Computed values

DFT-r2SCAN predicts that Ir<sub>4</sub>Ru<sub>3</sub> [I4/mmm] has a density of 18.18 g/cm³, a mean distance to the nearest neighbour of 2.688 Å, a lattice constant a of 2.703 Å, a lattice constant c of 26.79 Å and a mean distance from the Ru site to its 12 nearest neighbours of 2.693 Å.
DFT-r2SCAN predicts that B<sub>2</sub>C<sub>2</sub>LiNa [P-6m2] (+1% uniaxial strain parallel to [0001]) has a volume of 8.6 Å³ per atom.
MACE-MPA-0 (machine-learned potential) gives Co<sub>5</sub>Ga<sub>4</sub>Mn [P4/mmm] a volume of 11.9 Å³ per atom.
DFT (LDA) gives C<sub>6</sub>H<sub>11</sub>NSe<sub>5</sub> [P1] (remark: doubtful: it includes the strain energy of another functional's geometry) a formation energy of 0.01 eV per atom.
DFT-PBEsol predicts that cubic perovskite NaNbO<sub>3</sub> has a volume of 12.3 Å³ per atom. As measured, it has a volume of 12.24 Å³/atom (diffraction).
DFT (LDA) predicts that Ba<sub>2</sub>HfSb<sub>4</sub>Zr [P2/m] has a density of states within about 0.2 eV of the Fermi level of 0.222 states/eV per atom.
PBE+U gives AgCuNiO<sub>2</sub> [Pnma] a largest spin moment on one atom of 1.390 μB.
r2SCAN0 gives Ag<sub>2</sub>CdSe<sub>3</sub>SiTe [Cm] (pressure: 0.5 GPa) a calculated smallest direct gap of 2.106 eV.
DFT-r2SCAN gives GaN<sub>7</sub>Sc<sub>5</sub>Y [R3m] an electron effective mass of 0.31 electron masses.
DFT-HSE06 predicts that ScRu2BP [Cmcm] (on the lattice of YRu2BP) has a density of states within about 0.2 eV of the Fermi level of 0.372 states/eV per atom.
DFT-PBEsol predicts that GeSi<sub>3</sub>Sn<sub>6</sub> [R3m] has a formation energy of 0.14 eV per atom.
DFT-HSE06 predicts that Ag2CuPO4 [P1] (+0.8% uniaxial strain along [001]) has a volume of 13.4 Å³ per atom.